## MgCdZn2O4 (Cm)
MACE-MPA-0 (machine-learned potential) results
average volume per atom: 13.4 Å³/atom

## Zn2SSe (Cm)
PBEsol results
average volume per atom: 20.7 Å³/atom

## orthorhombic tridymite (silicon dioxide) (C222_1, #20)
PBEsol results
average volume per atom: 15.3 Å³/atom
measured: volume = 15.08 Å³/atom (diffraction)

## monoclinic ordered Al0.125In0.375Ga0.5Sb (Cm, #8)
PBEsol results
average volume per atom: 30.9 Å³/atom

## Ni2GeSi (Pmn21)
SevenNet-0 (machine-learned potential) results
average volume per atom: 12.9 Å³/atom

## hexagonal ordered Zr6CoAl0.5In0.5Sb (P-6, #174)
PBEsol results
average volume per atom: 20.3 Å³/atom

## orthorhombic Au2Pd (Cmcm, #63)
PBE results
average volume per atom: 17.0 Å³/atom

## trigonal ordered Ga0.5Al0.5Te (P3m1, #156)
PET-MAD-S 1.6+D3(BJ) (machine-learned potential) results
average volume per atom: 30.6 Å³/atom

## D022 vanadium trialuminide
MACE-MPA-0 (machine-learned potential) results
average volume per atom: 14.2 Å³/atom

## monoclinic Sb7AsS12 (Pm, #6)
PBE+D3(BJ) results
average volume per atom: 23.2 Å³/atom

## orthorhombic ordered Hf0.75Zr0.25N (Imm2, #44)
PET-OMat-S (machine-learned potential) results
average volume per atom: 11.8 Å³/atom

## orthorhombic Cd2SiO4 (cadmium orthosilicate) (Pbam, #55)
MACE-MPA-0 (machine-learned potential) results
average volume per atom: 11.2 Å³/atom

## monoclinic ordered BiSbSe1.5S1.5 (Cm, #8)
PBE+D3(BJ) results
average volume per atom: 26.1 Å³/atom

## cubic GaAgKCsF6 (F-43m, #216)
PBE results
average volume per atom: 17.2 Å³/atom

## trigonal Ag3Ca2Li (P-3m1, #164)
r2SCAN results
average volume per atom: 22.9 Å³/atom

## monoclinic Ga3AsP2 (Cc, #9)
PBEsol results
average volume per atom: 20.9 Å³/atom

## rhombohedral ordered In0.5Al0.125Ga0.375As0.5Sb0.5 (R3m, #160)
PBE results
average volume per atom: 29.8 Å³/atom

## rhombohedral ordered LiIn0.75Ga0.25Se2 (R3m, #160)
PBE results
average volume per atom: 26.3 Å³/atom

## WC-type zirconium monosulfide
PBE results
average volume per atom: 17.8 Å³/atom
measured: ZrS (P4/nmm): volume = 19.88 Å³/atom (diffraction)

## monoclinic PtSnS2Se2 (C2/m, #12)
PBE+D3(BJ) results
average volume per atom: 22.5 Å³/atom

## monoclinic ordered CdAs0.5P1.5 (C2, #5)
PET-OMAD-S (machine-learned potential) results
average volume per atom: 22.4 Å³/atom

## LaScO3 (P3m1)
PBE results
average volume per atom: 14.2 Å³/atom
measured: LaScO3 (Pnma): volume = 13.31 Å³/atom (diffraction)

## monoclinic SnZrS2Se2 (P2/m, #10)
PBE+D3(BJ) results
average volume per atom: 23.8 Å³/atom

## tetragonal ZrSiO4 (zirconium orthosilicate) (I4_1/amd, #141)
LDA results
average volume per atom: 10.6 Å³/atom
measured: volume = 10.94 Å³/atom (diffraction)